Bi2 Ge1 Te4 (space group R-3m, #166) by r2SCAN+rVV10 => E_f -0.19 eV per atom [experiment: formation enthalpy = -149.8 kJ/mol (powder, 298 K, EMF of concentration cells)]
In1 K1 Se2 (space group I4/mcm, #140) by r2SCAN+rVV10 => E_f -1.11 eV per atom
Ba2 O3 Pb1 (space group P21/c, #14) by DFT-HSE06 => E_f -2.11 eV per atom
In4Ge3O12 (space group P-1) by r2SCAN+rVV10 => E_f -1.82 eV per atom